First-principles data

## CuPt-ordered Al0.5Ga0.5As
DFT (PBE) results
total energy with respect to the P-4m2-ordered phase: -0.883 meV/atom

## paraelectric lithium niobate [R-3c]
r2SCAN meta-GGA results
remark: doubtful: it includes the strain energy of another functional's geometry
E_form: -2.83 eV/atom
experiment: LiNbO3 (hexagonal, R3c): formation enthalpy = -1365.2 kJ/mol (298 K)

## rhombohedral ZrTa4C5 [R-3m], ε_biax = -2% in the (0001) plane
DFT (PBE) results
N(E) within ~0.2 eV of EF: 0.278 states/eV per atom
ΔE vs. the undeformed cell: 17.87 meV/atom
mean biaxial stress (tension positive): -12.66 GPa

## hexagonal Hf5GaSn3 [P63/mcm]
DFT (PBEsol) results
a-axis length: 8.538 angstrom
c lattice constant: 5.755 angstrom
ρ: 12.05 g/cm3
mean nearest-neighbour distance: 2.818 angstrom
minimum first-shell coordination distance d_min of Sn: 2.937 angstrom
first-shell Sn bond distance (max.): 3.617 angstrom
experiment: a = 8.556, c = 5.786 Å (single crystal, single-crystal X-ray diffraction)